Computed values

[DFT-r2SCAN] SrHI in P4/nmm: volume = 27.4 Å3/atom; vs experimental value: volume = 26.91 Å³/atom (diffraction)
[r²SCAN+rVV10] lithium aluminum ditelluride in #92: volume = 30.7 Å3/atom